Calculated properties

- Mg31ZnO32 (space group Pm-3m): DD-r²SCANH with spin-orbit coupling theoretical energy band gap 8.4 eV
- Li2 N4 Y1 Zr2 (space group R3̄m, #166), spin-orbit: if heavy: r2SCAN electron-phonon resistivity at room temperature along the direction of highest conductivity 24.47 μΩ-cm, ratio of the resistivity along the least conductive direction to that along the most conductive 44.21, phonon-limited resistivity at 77 K from the Ziman formula (r2SCAN, including any spin-orbit correction) 2.70 μΩ-cm, d ln ρe-ph/dT at room temperature (r2SCAN, SOC-corrected where applicable) 0.450 % per K, Drude momentum relaxation time of electrons at room temperature in r2SCAN, with any spin-orbit coupling correction included 10.7 fs, plasma frequency (r2SCAN, with any SOC correction) 3.56 eV
- rock-salt MgTe: HSE06 theoretical energy band gap 1.1 eV; vs expt.: MgTe (F-43m): band gap = 3.6 eV
- NaLiBaMgP2 (space group Pmc21): r2SCAN total magnetic moment per atom 0.0 Bohr magnetons per atom
- N9 S5 Y14 (space group R3̄m, #166): r2SCAN shear modulus G 94 GPa, Young's modulus 229 GPa
- N3 Sc2 Zr1 (space group I4/mmm, #139): r2SCAN ρ(300 K) for 8 nm × 8 nm wire (r2SCAN, SOC-corrected where applicable) 24.0 μΩ-cm, Drude momentum relaxation time of electrons at room temperature in r2SCAN, with any spin-orbit coupling correction included 13.8 fs, resistivity due to phonon scattering at 77 K, calculated with Ziman's formula 0.48 μΩ-cm, plasma frequency (r2SCAN, with any SOC correction) 5.64 eV, d ln ρe-ph/dT at room temperature (r2SCAN, SOC-corrected where applicable) 0.502 % per K, r2SCAN electrical resistivity anisotropy ratio (max/min, including any SOC correction) 1.01
- Hf16 N15 (space group Im3̄m, #229): r2SCAN ratio of the two largest principal plasma energies (smaller/larger) 1, fraction of incident solar radiation absorbed by a flat surface 25 %, visible light transmittance of a film 10 nm thick 37 %, −ε1/ε2 at 633 nm 1.33, reflectivity R(λ = 633 nm) 76 %, ΔR between polarizations at 633 nm 0 points
- Fe16 Mn1 Si8 Ti5 V2 (space group I4/mmm, #139): r2SCAN density ρ 7.09 g/cm^3, energy above the lowest-energy combination of other phases 24 meV atom⁻¹, cohesive energy 5.05 eV/atom, density of states at the Fermi energy 0.11 per eV per atom
- c-BN: G0W0 with the Bethe-Salpeter equation (from r²SCAN) (remark: estimated for the indirect exciton, with the direct one at 11.19 eV) theoretical optical gap E_opt from G_0W_0 plus the Bethe-Salpeter equation 6.22 eV; vs expt.: band gap = 6.4 eV (zincblende, 300 K)
- Pt1 Rh3 Sb1 Te3 Y4 (space group R3m, #160): r²SCAN+rVV10 shear modulus G 50 GPa, Young's modulus 130 GPa
- Al1 Cd1 Sb1 Te1 (space group R3m, #160): strained cells' levels (r²SCAN, without spin-orbit coupling) valence-band deformation potential 2.3 eV
- Li2MgAg (space group Fm-3m), (331) surface: r2SCAN work function Φ 3.3 eV
- Bi2 O4 Sr1 (space group C2/c, #15): r²SCAN with the gap of HSE06, with independent particles film k at 193 nm 1.09, index of refraction of the film at 193 nm 2.24
- Ni1 Re3(111) surface (space group Pm3̄m, #221), no spin: PBEsol work function Φ 5.4 eV
- K1 Sb1 Sn1 (space group P6₃mc, #186): r²SCAN+rVV10 max. principal κL (300 K, BTE, r2SCAN) 2.73 W m⁻¹ K⁻¹
- In1 Li1 Pd1 Zr1 (space group F4̄3m, #216): HSE06 theoretical Eg (direct) 1.44 eV, density ρ 7.74 g/cm^3, energy above the lowest-energy combination of other phases -72 meV atom⁻¹
- Ge1 Ni1 O3 (space group Pnma, #62): r²SCAN+U volume 11 A^3/atom
- Ge1 O2 (space group I4̄3m, #217): HSE06 formation energy -1.7 eV/atom; vs expt.: Ge1 O2 (phase not stated): formation enthalpy = -580 kJ/mol (298 K)
- N3 Nd1 W1 (space group Pna2₁, #33), temperature: 300: r2SCAN max. principal κL (300 K, BTE, r2SCAN) 6.85 W m⁻¹ K⁻¹, direction-averaged phonon thermal conductivity of the isotopically pure crystal at room temperature from the Boltzmann transport equation with r2SCAN 6.09 W m⁻¹ K⁻¹, Γ_4ph/Γ_total of heat-carrying phonons at room temperature (r2SCAN, BTE) 4.2 %, mean free path above which phonons carry half of the heat at room temperature (Boltzmann transport, r²SCAN) 35.3 nm, r2SCAN phonon thermal conductivity in the a direction at room temperature from Boltzmann transport theory 5.51 W m⁻¹ K⁻¹, κ_lat,b (300 K, BTE, r2SCAN) 6.85 W m⁻¹ K⁻¹
- Li5Pd2As (space group P4/mmm): r2SCAN volume 14 A^3/atom
- O4 Sc2 Zn1 (space group Fd3̄m, #227): HSE06 theoretical Eg (direct) 4.88 eV
- Cd1 La1 O4 Sc1 (space group Pnma, #62): r2SCAN shear modulus G 61 GPa, Young's modulus 161 GPa
- Li12 Mg3 Si4 (space group I4̄3d, #220): r2SCAN r.m.s. velocity on the Fermi surface 3.77 10⁵ m/s, plasma frequency along the a axis 1.39 eV, plasma frequency ωp along b 1.39 eV, intraband plasma frequency for c-axis polarisation 1.39 eV
- Cu1 Mo2 N4 Na1 (space group R3̄m, #166): r²SCAN+rVV10 shear modulus G 65 GPa, Young's modulus 176 GPa